- L12 Al3U: r2SCANh volume 19.7 Å³ per atom; vs lab value: volume = 19.23 Å³/atom (diffraction)
- CeNaP2Se6 (No. 14): RPBE volume 28.6 Å³ per atom; vs lab value: volume = 25.52 Å³/atom (293 K, diffraction)
- orthorhombic SiS2: LAK volume 25.2 Å³ per atom; vs lab value: volume = 24.96 Å³/atom (diffraction)
- orthorhombic PdS2: PBE+D3 volume 18.2 Å³ per atom; vs lab value: volume = 18.99 Å³/atom (diffraction)
- Ti2SnC MAX phase (P63/mmc): AM05 volume 14.5 Å³ per atom
- weissbergite (TlSbS2) (P-1): rev-vdW-DF2 volume 27.0 Å³ per atom; vs lab value: volume = 26.66 Å³/atom (diffraction)
- InNaO2 (No. 166): GGA-PBE volume 12.9 Å³ per atom
- H4B2O4 (No. 14): r2SCAN0 volume 9.0 Å³ per atom; vs lab value: volume = 8.98 Å³/atom (273 K, diffraction)
- CsCu2I3 (Cmcm): vdW-DF-cx volume 33.5 Å³ per atom; vs lab value: volume = 34.94 Å³/atom (diffraction)
- β-AlLi: HSE volume 15.8 Å³ per atom
- BaIn2O4 (P21/c): revPBE volume 15.7 Å³ per atom; vs lab value: volume = 14.68 Å³/atom (diffraction)
- L12 Pd3Y (No. 221): revPBE volume 18.0 Å³ per atom; vs lab value: volume = 16.83 Å³/atom (diffraction)
- Ir2S3 (No. 60): PET-MAD (a learned potential that was trained on r2SCAN), at its own relaxed structure and not DFT's volume 15.9 Å³ per atom
- VMg2BiO6 (No. 62): PBE+U volume 13.7 Å³ per atom
- AgGaTe2 (I-42d): LDA volume 28.8 Å³ per atom; vs lab value: volume = 29.51 Å³/atom (diffraction)
- calcite-type GaBO3 (No. 167): GGA-PBE volume 8.9 Å³ per atom; vs lab value: volume = 8.53 Å³/atom (100 K, diffraction)
- MoI2 (No. 64): RPBE (remark: it relaxed far from the starting structure) volume 46.7 Å³ per atom; vs lab value: volume = 34.64 Å³/atom (diffraction)
- cubic Na2S: LAK volume 22.5 Å³ per atom; vs lab value: volume = 23.39 Å³/atom (diffraction)
- CsGeB3O7 (No. 33): r²SCAN volume 13.9 Å³ per atom; vs lab value: volume = 13.69 Å³/atom (293 K, diffraction)
- monoclinic CaSi2O5: optB88-vdW volume 10.2 Å³ per atom; vs lab value: volume = 10.00 Å³/atom (diffraction)
- V2Ba2Te2O11 (No. 11): SCAN volume 16.2 Å³ per atom; vs lab value: volume = 16.18 Å³/atom (293 K, diffraction)
- Cd2SiO4 (Fddd): r2SCAN0 volume 12.3 Å³ per atom
- CuCdSe2O6 (No. 14): GGA-PBEsol volume 14.2 Å³ per atom; vs lab value: volume = 14.13 Å³/atom (293 K, diffraction)
- gamma-Ni31Si12: r2SCANh volume 10.5 Å³ per atom; vs lab value: volume = 11.01 Å³/atom (diffraction)